Simulation summary

Crystal, Symmetry, System, experiment, Method, Result
beta-manganese(II) pyrovanadate, C2/m, transition: either, -, "HSE06 fit to orders, Monte Carlo", ordering temperature by the fit to orders in HSE06 28 K
C6H4P4N2F8, P-1, -, "volume = 14.15 Å³/atom (100 K, diffraction)", r²SCAN+D4, volume 14 Å³/atom
(401)-oriented Ti6In2O surface, C2/m, -, -, DFT (r2SCAN), surface energy 1.6 J/m2
(21-30)-oriented beta-trisilicon tetranitride surface, -, -, "Si3N4 (phase not stated): mean surface energy = 1.8 J/m² (powder, clean, not oxidised)", DFT (r2SCAN), surface energy 2.4 J/m2
Sc3S2, R-3m, -, -, DFT (r2SCAN), bulk modulus 85 GPa
Sn3SbTe2, Pnma, -, -, r²SCAN+rVV10, net moment 0.0 μB/atom
Ti3Ru, Immm, (112) surface, -, DFT (r2SCAN), surface energy 2.3 J/m2
Ca2Sb2O7, Imma, -, -, DFT (r2SCAN), density 5.16 g/cm³; energy above competing phases -79 meV/atom; cohesive energy 4.98 eV/atom